crystal  symmetry  system  experimental value  theory  atomic volume [Å³/atom]
Zn4SSe2Te  Fmm2  -  -  GGA-PBE  24.0
trigonal tellurium  -  -2% biaxial strain in the (0001) plane  unstrained Te (P3221): volume = 33.77 Å³/atom (diffraction)  PBEsol+D3(BJ)  30.5
NaCl-type zirconium monosulfide  -  -  ZrS (P4/nmm): volume = 19.88 Å³/atom (diffraction)  DFT-LDA  17.0
ordered Cd0.5Zn0.5S  Cm, #8  -  -  r2SCAN meta-GGA  22.4